{"compound": "HfSiO4", "space_group": "Cmmm", "system": "(010)-plane biaxial strain: +2.4%", "method": "r²SCAN", "average electron effective mass [mₑ]": 0.50}
{"compound": "ScSbSe3", "space_group": "P21/m", "system": "(001) in-plane biaxial strain of +1.6%, no out-of-plane cell relaxation", "method": "LAK", "average electron effective mass [mₑ]": 0.75}
{"compound": "SrPb2SnTe3S", "space_group": "Pm", "method": "HSE06", "average electron effective mass [mₑ]": 0.31}
{"compound": "C8H18N2O4", "space_group": "C2/m", "system": "P = 2 GPa", "method": "optB86b-vdW", "remark": "doubtful", "average electron effective mass [mₑ]": 2.00}
{"compound": "triclinic rubrene (C42H28)", "space_group": "P-1", "method": "r2SCAN+D3(BJ)", "remark": "doubtful: the cell isn't fully relaxed", "average electron effective mass [mₑ]": 4.70}
{"compound": "In3Ga4P6As", "space_group": "Cm", "system": "(100)-plane biaxial strain: -0.75%", "method": "r²SCAN", "average electron effective mass [mₑ]": 0.10}
{"compound": "NaAlSiS4", "space_group": "I-4", "method": "vdW-DF-C09", "average electron effective mass [mₑ]": 1.94}
{"compound": "Sb4TeSe3Cl4", "space_group": "P3m1", "method": "r2SCAN+D4", "average electron effective mass [mₑ]": 0.27}
{"compound": "TiSn3S7Se", "space_group": "R3m", "method": "MVS", "average electron effective mass [mₑ]": 0.69}
{"compound": "BaAsO3", "space_group": "Fm-3m", "method": "v2-sregTM", "average electron effective mass [mₑ]": 0.26}
{"compound": "HfZrO6", "space_group": "Pm", "method": "AK13", "average electron effective mass [mₑ]": 1.92}
{"compound": "KLaHf2O6", "space_group": "Amm2", "method": "r²SCAN", "average electron effective mass [mₑ]": 0.66}
{"compound": "InGaS3", "space_group": "Cmc21", "system": "under uniaxial strain of +1% in the [001] direction, other dimensions fixed", "method": "r2SCAN+D3(BJ)", "average electron effective mass [mₑ]": 0.24}
{"compound": "wurtzite ZnSe", "space_group": "P63mc", "system": "-1.5% uniaxial strain parallel to [11-20]", "lab value": "unstrained ZnSe (cubic, F-43m): electron mass 0.16 m_e", "method": "SOGGA11", "average electron effective mass [mₑ]": 0.14}
{"compound": "face-centered cubic Ar", "system": "P = 3 GPa", "lab value": "Ar (solid, Fm-3m) at ambient pressure: electron mass 0.5 m_e (from Wannier series of Xe impurity, impurity exciton spectra)", "method": "LDA", "average electron effective mass [mₑ]": 0.45}
{"compound": "PbZn2O3", "space_group": "Immm", "method": "GGA-PBEsol", "average electron effective mass [mₑ]": 0.92}
{"compound": "Al2SnTe", "space_group": "I-42d", "method": "HSE06", "remark": "doubtful", "average electron effective mass [mₑ]": 0.18}
{"compound": "LaTlS2", "space_group": "R-3m", "method": "mBJ", "average electron effective mass [mₑ]": 4.84}
{"compound": "PF3", "space_group": "P63", "system": "P = 3 GPa", "method": "LDA", "average electron effective mass [mₑ]": 1.74}
{"compound": "SnCdSe2", "space_group": "P3m1", "system": "on the lattice of PbCdSe2", "method": "r²SCAN", "remark": "doubtful", "average electron effective mass [mₑ]": 0.25}
{"compound": "MgAl2Se2Te2", "space_group": "C2", "method": "TASK", "average electron effective mass [mₑ]": 0.39}
{"compound": "InBiSe2", "space_group": "R3m", "system": "+0.5% uniaxial strain parallel to [1-100]", "method": "r2SCAN+rVV10", "average electron effective mass [mₑ]": 0.22}
{"compound": "Rh4Sb4SeS3", "space_group": "R3", "system": "(0001)-plane biaxial strain: -1.5%", "method": "HSE06", "average electron effective mass [mₑ]": 1.93}
{"compound": "Rb2InGaAs2O", "space_group": "Cm", "system": "P = 3 GPa", "method": "r²SCAN", "average electron effective mass [mₑ]": 0.30}
{"compound": "cinnabar-type HgSe", "system": "shear strain of +1.2% between the [11-20] and [1-100] directions", "lab value": "unstrained HgSe (zinc blende, F-43m): electron mass 0.03 m_e", "method": "optB88-vdW", "average electron effective mass [mₑ]": 0.59}
{"compound": "K5AgO2Te", "space_group": "P4/mmm", "method": "r²SCAN", "average electron effective mass [mₑ]": 1.13}
{"compound": "La3Cu3Bi4", "space_group": "I-43d", "method": "GGA-PBEsol", "remark": "doubtful: the gap is so narrow that the bands may be inverted", "average electron effective mass [mₑ]": 0.25}
{"compound": "Ga4B3Sb7", "space_group": "R3", "method": "MVS", "average electron effective mass [mₑ]": 0.30}
{"compound": "NaClF", "space_group": "I4/mmm", "method": "LDA", "average electron effective mass [mₑ]": 0.87}
{"compound": "CaAgTeBr", "space_group": "R-3m", "method": "rMS-RPBEl", "average electron effective mass [mₑ]": 0.31}
{"compound": "Li3PO4", "space_group": "Pnma", "method": "r²SCAN", "average electron effective mass [mₑ]": 0.62}
{"compound": "wurtzite ZnS", "space_group": "P63mc", "system": "+2.4% shear strain between [1-100] and [11-20]", "lab value": "unstrained ZnS (P63mc): electron mass 0.28 m_e (experimental value quoted from Madelung's 1992 compilation)", "method": "HSE06", "average electron effective mass [mₑ]": 0.20}